{"compound": "Zr2Sn2S7Se", "space_group": "P3m1", "method": "rev-vdW-DF2", "threshold energy for strong absorption (10 per micrometer) [eV]": 1.554, "reflectivity at 589 nm [%]": 35.19, "index of refraction at 589 nm": 3.382, "extinction coefficient κ (λ = 589 nm)": 1.293, "index of refraction at 193 nm": 1.851, "extinction coefficient κ (λ = 193 nm)": 2.368}
{"compound": "In4AlP4Sb", "space_group": "Imm2", "system": "+3% biaxial strain in the (001) plane, other dimensions held", "method": "r2SCAN meta-GGA", "threshold energy for strong absorption (10 per micrometer) [eV]": 2.013, "reflectivity at 589 nm [%]": 34.58, "index of refraction at 589 nm": 3.770, "index of refraction at 193 nm": 1.164, "extinction coefficient κ (λ = 193 nm)": 2.369}
{"compound": "Ga2MgTe4", "space_group": "Ama2", "method": "HSE06 hybrid DFT", "threshold energy for strong absorption (10 per micrometer) [eV]": 2.433, "reflectivity at 589 nm [%]": 28.09, "index of refraction at 589 nm": 3.239, "extinction coefficient κ (λ = 589 nm)": 0.219, "index of refraction at 193 nm": 1.816, "extinction coefficient κ (λ = 193 nm)": 2.346}
{"compound": "aluminium monoselenide", "space_group": "Pnnm", "method": "GW (G0W0 from r2SCAN)", "threshold energy for strong absorption (10 per micrometer) [eV]": 3.450, "reflectivity at 589 nm [%]": 21.24, "index of refraction at 589 nm": 2.710, "extinction coefficient κ (λ = 589 nm)": 0.000, "index of refraction at 193 nm": 2.624, "extinction coefficient κ (λ = 193 nm)": 2.327}
{"compound": "CaCsSbCl6", "space_group": "P312", "system": "biaxial ε_∥ = +0.5%, (0001) plane", "method": "HSE06 hybrid DFT", "threshold energy for strong absorption (10 per micrometer) [eV]": 4.487, "reflectivity at 589 nm [%]": 7.658, "index of refraction at 589 nm": 1.765, "extinction coefficient κ (λ = 589 nm)": 0.000, "index of refraction at 193 nm": 2.384, "extinction coefficient κ (λ = 193 nm)": 0.576}
{"compound": "barium zirconium oxide", "space_group": "I4/mcm", "system": "+4.5% [100]/[001] shear strain", "method": "DFT (PBEsol)", "threshold energy for strong absorption (10 per micrometer) [eV]": 4.016, "reflectivity at 589 nm [%]": 16.12, "index of refraction at 589 nm": 2.342, "extinction coefficient κ (λ = 589 nm)": 0.000, "index of refraction at 193 nm": 2.217, "extinction coefficient κ (λ = 193 nm)": 1.611}
{"compound": "AgAuSiSSe2", "space_group": "P21", "method": "r2SCAN meta-GGA", "remark": "doubtful: the cells may differ in a second way, such as a distortion that only some of them made, so their differences needn't come from the stated change", "threshold energy for strong absorption (10 per micrometer) [eV]": 2.812, "reflectivity at 589 nm [%]": 24.22, "index of refraction at 589 nm": 2.938, "extinction coefficient κ (λ = 589 nm)": 0.029, "index of refraction at 193 nm": 1.862, "extinction coefficient κ (λ = 193 nm)": 1.589}
{"compound": "C6H12N2S4", "space_group": "P-1", "method": "MN15", "threshold energy for strong absorption (10 per micrometer) [eV]": 3.556, "reflectivity at 589 nm [%]": 12.21, "index of refraction at 589 nm": 2.074, "extinction coefficient κ (λ = 589 nm)": 0.000, "index of refraction at 193 nm": 1.452, "extinction coefficient κ (λ = 193 nm)": 0.485}
{"compound": "Hf4O4TeS3", "space_group": "I4mm", "method": "HSE06+D3(BJ)", "threshold energy for strong absorption (10 per micrometer) [eV]": 3.242, "reflectivity at 589 nm [%]": 24.49, "index of refraction at 589 nm": 2.959, "extinction coefficient κ (λ = 589 nm)": 0.035, "index of refraction at 193 nm": 2.502, "extinction coefficient κ (λ = 193 nm)": 1.578}
{"compound": "2H-copper aluminum dioxide", "space_group": "P63/mmc", "method": "DFT (PBEsol)", "threshold energy for strong absorption (10 per micrometer) [eV]": 2.611, "reflectivity at 589 nm [%]": 21.93, "index of refraction at 589 nm": 2.761, "extinction coefficient κ (λ = 589 nm)": 0.000, "index of refraction at 193 nm": 1.536, "extinction coefficient κ (λ = 193 nm)": 0.789}
{"compound": "Xe", "space_group": "Fm-3m", "method": "DFT-LDA", "threshold energy for strong absorption (10 per micrometer) [eV]": 6.493, "reflectivity at 589 nm [%]": 4.586, "index of refraction at 589 nm": 1.545, "extinction coefficient κ (λ = 589 nm)": 0.000, "index of refraction at 193 nm": 1.909, "extinction coefficient κ (λ = 193 nm)": 0.145, "observed": "Xe (solid, Fm-3m): refractive index = 1.49 (40 K)"}
{"compound": "chalcopyrite cadmium tin diarsenide", "system": "(110)-plane biaxial strain: +1.5%, cell clamped out of plane", "method": "mTASK", "threshold energy for strong absorption (10 per micrometer) [eV]": 1.740, "reflectivity at 589 nm [%]": 37.09, "index of refraction at 589 nm": 3.791, "extinction coefficient κ (λ = 589 nm)": 1.072, "index of refraction at 193 nm": 1.643, "extinction coefficient κ (λ = 193 nm)": 2.222, "observed": "unstrained CdSnAs2 (I-42d): refractive index = 3.7 (experimental value quoted from a compilation)"}
{"compound": "MgPb3Se4", "space_group": "I4/mmm", "method": "r2SCAN meta-GGA", "threshold energy for strong absorption (10 per micrometer) [eV]": 1.864, "reflectivity at 589 nm [%]": 45.49, "index of refraction at 589 nm": 4.946, "extinction coefficient κ (λ = 589 nm)": 0.970, "index of refraction at 193 nm": 1.331, "extinction coefficient κ (λ = 193 nm)": 1.541}
{"compound": "BaTiAs2O8", "space_group": "C2/m", "method": "r2SCAN meta-GGA", "threshold energy for strong absorption (10 per micrometer) [eV]": 3.854, "reflectivity at 589 nm [%]": 11.01, "index of refraction at 589 nm": 1.993, "extinction coefficient κ (λ = 589 nm)": 0.000, "index of refraction at 193 nm": 2.187, "extinction coefficient κ (λ = 193 nm)": 0.733}
{"compound": "HgZn5Se3Te3", "space_group": "P3m1", "system": "under 1.5 GPa", "method": "HSE06 hybrid DFT", "threshold energy for strong absorption (10 per micrometer) [eV]": 3.273, "reflectivity at 589 nm [%]": 23.29, "index of refraction at 589 nm": 2.854, "extinction coefficient κ (λ = 589 nm)": 0.168, "index of refraction at 193 nm": 2.320, "extinction coefficient κ (λ = 193 nm)": 2.169}
{"compound": "NbCuO3", "space_group": "P21/c", "system": "biaxial ε_∥ = -2%, (001) plane", "method": "evGW@r2SCAN", "threshold energy for strong absorption (10 per micrometer) [eV]": 2.283, "reflectivity at 589 nm [%]": 29.08, "index of refraction at 589 nm": 3.320, "extinction coefficient κ (λ = 589 nm)": 0.254, "index of refraction at 193 nm": 2.582, "extinction coefficient κ (λ = 193 nm)": 1.117}
{"compound": "GeTiO3", "space_group": "P4mm", "method": "DFT (PBEsol)", "threshold energy for strong absorption (10 per micrometer) [eV]": 2.788, "reflectivity at 589 nm [%]": 23.42, "index of refraction at 589 nm": 2.876, "extinction coefficient κ (λ = 589 nm)": 0.000, "index of refraction at 193 nm": 2.720, "extinction coefficient κ (λ = 193 nm)": 2.163}
{"compound": "Ta2VO6", "space_group": "P42/mnm", "system": "+3% biaxial strain in the (001) plane", "method": "HSE06 hybrid DFT", "remark": "not the ground state", "threshold energy for strong absorption (10 per micrometer) [eV]": 1.874, "reflectivity at 589 nm [%]": 23.75, "index of refraction at 589 nm": 2.718, "extinction coefficient κ (λ = 589 nm)": 0.659, "index of refraction at 193 nm": 2.373, "extinction coefficient κ (λ = 193 nm)": 1.199}
{"compound": "lead monoselenide", "space_group": "I-43m", "method": "DFT (PBEsol)", "threshold energy for strong absorption (10 per micrometer) [eV]": 2.123, "index of refraction at 193 nm": 0.578, "extinction coefficient κ (λ = 193 nm)": 1.476, "observed": "PbSe (Fm-3m): refractive index = 4.75 (at 10000 nm, 300 K)"}
{"compound": "Al2Ga4N5P", "space_group": "Cm", "method": "r2SCAN0", "threshold energy for strong absorption (10 per micrometer) [eV]": 4.795, "reflectivity at 589 nm [%]": 15.73, "index of refraction at 589 nm": 2.315, "extinction coefficient κ (λ = 589 nm)": 0.001, "index of refraction at 193 nm": 3.088, "extinction coefficient κ (λ = 193 nm)": 0.663}
{"compound": "ZnN6", "space_group": "C2", "system": "under 2 GPa", "method": "r2SCAN meta-GGA", "threshold energy for strong absorption (10 per micrometer) [eV]": 4.214, "reflectivity at 589 nm [%]": 12.61, "index of refraction at 589 nm": 2.101, "extinction coefficient κ (λ = 589 nm)": 0.000, "index of refraction at 193 nm": 1.424, "extinction coefficient κ (λ = 193 nm)": 2.376}
{"compound": "Mg2SnSiN4", "space_group": "I-42m", "system": "+0.5% uniaxial strain along [001]", "method": "DFT (PBEsol)", "threshold energy for strong absorption (10 per micrometer) [eV]": 3.348, "reflectivity at 589 nm [%]": 19.80, "index of refraction at 589 nm": 2.597, "extinction coefficient κ (λ = 589 nm)": 0.120, "index of refraction at 193 nm": 2.451, "extinction coefficient κ (λ = 193 nm)": 1.172}
{"compound": "Th4N2As2SO", "space_group": "C222", "method": "r2SCAN meta-GGA", "threshold energy for strong absorption (10 per micrometer) [eV]": 1.553, "reflectivity at 589 nm [%]": 35.06, "index of refraction at 589 nm": 3.725, "extinction coefficient κ (λ = 589 nm)": 0.786, "index of refraction at 193 nm": 1.651, "extinction coefficient κ (λ = 193 nm)": 1.651}
{"compound": "HfPbS3", "space_group": "R-3", "method": "HSE12", "threshold energy for strong absorption (10 per micrometer) [eV]": 2.977, "reflectivity at 589 nm [%]": 26.22, "index of refraction at 589 nm": 3.099, "extinction coefficient κ (λ = 589 nm)": 0.000, "index of refraction at 193 nm": 1.875, "extinction coefficient κ (λ = 193 nm)": 1.691}
{"compound": "YbFCl", "space_group": "P4/nmm", "system": "at 12 GPa", "method": "SCAN", "threshold energy for strong absorption (10 per micrometer) [eV]": 8.277, "reflectivity at 589 nm [%]": 9.200, "index of refraction at 589 nm": 1.871, "extinction coefficient κ (λ = 589 nm)": 0.000, "index of refraction at 193 nm": 2.135, "extinction coefficient κ (λ = 193 nm)": 0.003}
{"compound": "Cd2Pb2Se3Te", "space_group": "P3m1", "system": "on the lattice of Cd2Hg2Se3Te", "method": "DFT (PBEsol)", "threshold energy for strong absorption (10 per micrometer) [eV]": 1.559, "reflectivity at 589 nm [%]": 39.23, "index of refraction at 589 nm": 4.063, "extinction coefficient κ (λ = 589 nm)": 1.054, "index of refraction at 193 nm": 1.395, "extinction coefficient κ (λ = 193 nm)": 2.176}
{"compound": "reidite (zirconium(IV) silicate)", "system": "under 8 GPa", "method": "r2SCAN meta-GGA", "threshold energy for strong absorption (10 per micrometer) [eV]": 5.064, "reflectivity at 589 nm [%]": 12.11, "index of refraction at 589 nm": 2.067, "extinction coefficient κ (λ = 589 nm)": 0.000, "index of refraction at 193 nm": 2.674, "extinction coefficient κ (λ = 193 nm)": 0.403, "observed": "ZrSiO4 (zircon, I41/amd) at ambient pressure: refractive index = 1.96 (at 589 nm, average over directions)"}
{"compound": "germanium", "space_group": "P43212", "system": "biaxial ε_∥ = +1.5%, (100) plane", "method": "HSE06 hybrid DFT", "remark": "doubtful: the k-mesh, or the interpolation on it, may be too coarse", "threshold energy for strong absorption (10 per micrometer) [eV]": 1.649}
{"compound": "Zn8S5Se2Te", "space_group": "P3m1", "method": "LAK", "threshold energy for strong absorption (10 per micrometer) [eV]": 3.831, "reflectivity at 589 nm [%]": 18.60, "index of refraction at 589 nm": 2.517, "extinction coefficient κ (λ = 589 nm)": 0.006, "index of refraction at 193 nm": 2.774, "extinction coefficient κ (λ = 193 nm)": 2.095}
{"compound": "Ti3HfO8", "space_group": "P422", "method": "HSE06 hybrid DFT", "threshold energy for strong absorption (10 per micrometer) [eV]": 4.158, "reflectivity at 589 nm [%]": 16.67, "index of refraction at 589 nm": 2.380, "extinction coefficient κ (λ = 589 nm)": 0.000, "index of refraction at 193 nm": 2.776, "extinction coefficient κ (λ = 193 nm)": 1.358}
{"compound": "lead monosulfide", "space_group": "Cmcm", "method": "HSE06 hybrid DFT", "threshold energy for strong absorption (10 per micrometer) [eV]": 2.249, "reflectivity at 589 nm [%]": 39.12, "index of refraction at 589 nm": 4.325, "index of refraction at 193 nm": 1.209, "extinction coefficient κ (λ = 193 nm)": 2.091, "observed": "PbS (Fm-3m): refractive index = 3.91"}
{"compound": "4H-stannic sulfide", "method": "HSE06+D3", "threshold energy for strong absorption (10 per micrometer) [eV]": 3.712, "reflectivity at 589 nm [%]": 20.40, "index of refraction at 589 nm": 2.648, "extinction coefficient κ (λ = 589 nm)": 0.000, "index of refraction at 193 nm": 2.859, "extinction coefficient κ (λ = 193 nm)": 1.887, "observed": "SnS2 (CdI2 type, P-3m1): refractive index = 2.72 (single crystal, at 2100 nm, in the basal plane, 300 K, reflectivity)"}